Crystal  Space group  Case  Functional  Result  observed
ScZnInO4  R3m  -  mBJ  calculated E_g (direct) 3.409 eV  -
SnSSe  -  2D sheet, biaxial strain ε_∥ = +2.4%  r2SCAN meta-GGA  calculated energy band gap 1.5 eV  -
Cu2InAlO4  P-3m1  (10-10) in-plane biaxial strain of -1%  DFT (PBEsol)  strain energy per atom 2.517 meV per atom; ⟨σ_∥⟩ (tension positive) -3.472 GPa  -
Sn3S4Se2  P-3m1  -  optB88-vdW  hole effective mass (harmonic mean over directions) 0.684 mₑ  -
ordered In0.75Ga0.25As  R3m  (0001) in-plane biaxial strain of +0.8%  HSE06 hybrid DFT  calculated E_g (direct) 0.318 eV  unstrained In0.75Ga0.25As (alloy, F-43m): band gap = 0.57 eV (13 K, photoluminescence)
Cs2AgV3F12  R-3m  -  PBE+U  volume 18 Å³/atom  -
SnSi5C4Ge2  P3m1  (10-10) in-plane biaxial strain of +1.5%  DFT-LDA  electronic density of states near the Fermi level (within about 0.4 eV) 0.172 states/eV per atom  -
Ge4STeSe2  Pm  (001)-plane biaxial strain: -1.5%, cell clamped out of plane  PBE0@PBE  calculated E_g (direct) 1.810 eV  -